FeCo6 (R-3) by WC => computed band gap 0.00 eV
FeB-type lanthanum monosilicide (Pnma) by PBE+D3 => computed band gap 0.00 eV; vs lab value: band gap 0 eV (a metal, no gap)
MgAlInS4 (Imma) by HSE06 => computed band gap 2.59 eV
CoCuRh4O8 (F-43m) by GGA-PBEsol => computed band gap 0.00 eV
BeCo (Pm-3m), (110) surface, 3.6 Å film by rSCAN => computed band gap 0.00 eV
ordered Hf0.5Zr0.5SeTe (P2/m) by HSE06 => computed band gap 0.00 eV
SnGeO4 (Cmmm), (010) surface, 6.6 Å film by r²SCAN => computed band gap 1.84 eV
ordered In0.4Al0.6P (Imm2) by HSE06@PBE => computed band gap 2.28 eV